DFT results

PBEsol gives FeCoPdNi (Pmmm) an atomic volume of 11.8 Å3/atom.
GFN1-xTB (tight binding) gives Si3CGe2 (P3m1) (at 2 GPa) an atomic volume of 18.5 Å3/atom.
As measured, unstrained BaSnO3 (Pm-3m) has a volume of 13.87 Å³/atom (diffraction). PBE gives cubic BaSnO3 (Pm-3m) (-2.4% biaxial strain in the (110) plane) an atomic volume of 14.1 Å3/atom.
PET-OMAD-S (machine-learned potential) predicts that ZrAu2 (I4/mmm) has an atomic volume of 18.2 Å3/atom.
optB88-vdW gives Pb2TiHfO6 (Pmm2) (-1% biaxial strain in the (001) plane) an atomic volume of 13.7 Å3/atom.
Measurements on BiSBr (Pnma) find a volume of 26.00 Å³/atom (diffraction). PBEsol+D3 predicts that demicheleite-(Br) (bismuth sulfide bromide) has an atomic volume of 25.4 Å3/atom.
Experiment gives unstrained Si3N4 (P63/m) a volume of 10.39 Å³/atom (150 K, diffraction). PBE predicts that β-trisilicon tetranitride (P63/m) (-2% biaxial strain in the (10-10) plane) has an atomic volume of 10.4 Å3/atom.
LDA gives In4PAs2Sb (Pm) (-2% uniaxial strain along [010]) an atomic volume of 28.0 Å3/atom.
Measurements on Rh (Fm-3m) find a volume of 13.75 Å³/atom (diffraction). r2SCAN predicts that Rh (Fm-3m) has an atomic volume of 14.0 Å3/atom.
PBE+U predicts that RbLiMnO3 (Cmcm) has an atomic volume of 13.1 Å3/atom.
PBEsol gives Mo7CrN8 (P3m1) (+3.6% biaxial strain in the (0001) plane) an atomic volume of 10.1 Å3/atom.
PBE+D3(BJ) gives zincblende aluminium phosphide (F-43m) (-1.6% biaxial strain in the (001) plane) an atomic volume of 19.9 Å3/atom.
PET-MAD-S 1.6 (machine-learned potential) predicts that Tl3GeF7 (P4/mbm) (-1.6% biaxial strain in the (001) plane) has an atomic volume of 16.8 Å3/atom.
PET-OMat-S (machine-learned potential) predicts that ordered W0.375Mo0.625N (P3m1) (+1% biaxial strain in the (0001) plane) has an atomic volume of 10.3 Å3/atom.
PBEsol gives GaAl7N8 (Pmm2) (+1.5% uniaxial strain along [001]) an atomic volume of 10.6 Å3/atom.
PBE predicts that TiMn6P4 (P-6m2) has an atomic volume of 11.9 Å3/atom.
PET-OMat-S (machine-learned potential) predicts that B2NSb (R3m) has an atomic volume of 12.1 Å3/atom.
vdW-DF-C09 gives AlMoN2 (P-3m1) an atomic volume of 9.2 Å3/atom.
PBE predicts that Ti2CuAl3 (Cm) has an atomic volume of 15.4 Å3/atom.
MACE-MPA-0 (machine-learned potential) predicts that Hf3NbO8 (I-42m) has an atomic volume of 11.2 Å3/atom.
PBE predicts that ordered W0.5Mo0.5N (P-3m1) has an atomic volume of 10.1 Å3/atom.
PBE gives Ru2Pt2GeSi3 (Pm) an atomic volume of 14.7 Å3/atom.
PBE predicts that ordered Ta0.5Nb0.5N (P-6m2) (+2% uniaxial strain along [0001]) has an atomic volume of 11.1 Å3/atom.
MACE-MPA-0 (machine-learned potential) predicts that ordered Ba0.5Ca0.5F2 (R-3m) (-0.75% biaxial strain in the (11-20) plane) has an atomic volume of 17.3 Å3/atom.
As measured, KI (Fm-3m) at ambient pressure has a volume of 44.09 Å³/atom (diffraction). PBE gives potassium iodide (KI) (P63/mmc) (at 1 GPa) an atomic volume of 43.0 Å3/atom.
PBE gives ZnSnO3 (Pnma) an atomic volume of 11.5 Å3/atom.
PBEsol predicts that B1 hafnium monocarbide has an atomic volume of 12.2 Å3/atom.
PET-OMat-S (machine-learned potential) predicts that Ga3PAs2 (Pmm2) (+1% biaxial strain in the (100) plane) has an atomic volume of 23.1 Å3/atom.
PBEsol predicts that Y2InGaO6 (P-6m2) (-1% biaxial strain in the (10-10) plane) has an atomic volume of 13.1 Å3/atom.
PBEsol gives In2GaAlP4 (Cm) an atomic volume of 22.7 Å3/atom.
Experiment gives unstrained RhCoAs (Pnma) a volume of 12.99 Å³/atom (diffraction). MACE-MPA-0 (machine-learned potential) gives RhCoAs (Pnma) (+3.6% uniaxial strain along [010]) an atomic volume of 13.3 Å3/atom.
SevenNet-0 (machine-learned potential) predicts that Zr2Nb4C3N3 (P3m1) (-1.2% biaxial strain in the (10-10) plane) has an atomic volume of 11.5 Å3/atom.